Calculated properties

phoenicochroite (lead chromate oxide), carriers: holes by HSE06 with spin-orbit coupling where it matters, averaged at 300 K, over all directions => direction-averaged hole mass from HSE06 1.78 m_0
Ca2Ga3Ge (space group Pmm2) by r2SCAN, from the optical spectrum => Drude plasma frequency 3.51 eV
trigonal Cl6MnNb (space group P-31c) by derived from Berry phases for the Born charges (r2SCAN+U) => largest principal value of Z*(Nb) 3.35 e
cubic Ag2InSc (space group Fm-3m) by r2SCAN meta-GGA => volume 19.1 Å³/atom; vs experiment: volume 18.97 Å³/atom (diffraction)
LuGaO3 (space group P63cm) by r2SCAN meta-GGA (remark: without LO-TO splitting) => highest optical phonon frequency at Γ 720 cm^-1
orthorhombic BMo3 (space group Cmcm) by r2SCAN meta-GGA => formation energy -0.18 eV/atom
ZnBe2Te3 (space group Cc) by Boltzmann equation in r2SCAN => proportion of κL due to wave-like phonon tunnelling at 300 K (Boltzmann equation, r2SCAN) 0.58 %, κL anisotropy (max/min) at 300 K from the r²SCAN phonon BTE 1.16, lowest principal lattice thermal conductivity at 300 K from the phonon Boltzmann equation with r2SCAN force constants 16.06 W/m-K, average phonon linewidth-to-frequency ratio at 300 K from the Boltzmann transport equation with r2SCAN 0.53 %, average κL (r2SCAN, 300 K) 17.5 W/m-K
trigonal SbTe2 (space group P-3m1) by r2SCAN+rVV10 => volume 31.6 Å³/atom
CuPt-ordered AlAs2Ga by first-order quasi-harmonic phonons in HSE06 (with r2SCAN's k-mesh correction) => fraction of the positive contribution to thermal expansion canceled by modes with negative Grüneisen parameters at 300 K (HSE06) 17 %
Ba3Hf2O7 (space group I4/mmm) by the Bethe-Salpeter equation for an X-ray absorption spectrum (on r2SCAN's bands) (remark: at one of O's 3 sites) => BSE-calculated cross-section σ at the first peak of the oxygen K-edge NEXAFS spectrum 2.00 Mb
Y5SnTe4 (space group I4/m), (001) surface by r2SCAN meta-GGA => specific surface energy 0.48 J/m^2
(20-1)-oriented monoclinic Al4GeO8 surface (space group C2/m) by r2SCAN meta-GGA => specific surface energy 1.10 J/m^2
Bi4GeS4 (space group P-3m1) by Meep, on r2SCAN+D4 => wire-grid polarizer extinction ratio at 193 nm 5.2 dB, transmission of the wire grid at 193 nm 21 %
CoPd2 (space group I41/amd) by r2SCAN meta-GGA => formation energy 0.02 eV/atom
tetragonal iron(III) antimonate (FeSbO4) (space group I41md) by r2SCAN+U => calculated density 6.03 g/cm3, energy relative to competing phases -80 meV/atom; vs experiment: FeSbO4 (rutile, P42/mnm): density 6 g/cm³ (powder)
orthorhombic MnNa2S2 (space group Ibam) by r2SCAN+rVV10 => volume 20.8 Å³/atom
rhombohedral LiO6Sr3Ta (space group R-3c) by r2SCAN meta-GGA => formation energy -3.08 eV/atom
hexagonal Al3Os (space group P63/mmc) by r2SCAN meta-GGA => volume 15.4 Å³/atom
tetragonal AlCu2GaSe4 (space group I-4) by r2SCAN+rVV10 => elastic shear modulus 32 GPa, Young's modulus 83 GPa
monoclinic Cu2In2STe3 (space group C2) by strained cells' levels (r2SCAN, without spin-orbit coupling) => deformation potential constant for holes 2.2 eV
DyTiO3Cl (space group C2/m) by r2SCAN meta-GGA => lattice contribution to the thermal conductivity along a at 300 K (Boltzmann transport, r2SCAN functional) 3.73 W/m-K, b-axis κl at T = 300 K obtained by solving the BTE with the r²SCAN functional 5.65 W/m-K, r2SCAN BTE lattice thermal conductivity along c at 300 K 2.34 W/m-K, phonon mean-free-path at a normalised accumulated thermal conductivity of 0.5 at 300 K (Peierls–Boltzmann equation, r²SCAN) 20.7 nm, Tr(κL)/3 of the isotopically pure material at 300 K (BTE, r2SCAN functional) 3.81 W/m-K, 4ph scattering rate Γ_4ph normalised by the total rate for heat-carrying modes at 300 K (BTE with r2SCAN force constants) 7.2 %
orthorhombic MnNi4 (space group Cmmm) by r2SCAN meta-GGA => volume 11.0 Å³/atom
(310)-oriented monoclinic AlMoO3 surface (space group C2/c) by r2SCAN+U => specific surface energy 1.50 J/m^2
Ag2ZnGeTe4 (space group I-4), temperature: 600, bands: hse06, carriers: holes, doping: 19 by phonons at Γ and the response to a field (r2SCAN) => total (electronic + ionic) dielectric constant passed to AMSET 13.9, effective polar phonon frequency in energy units 19 meV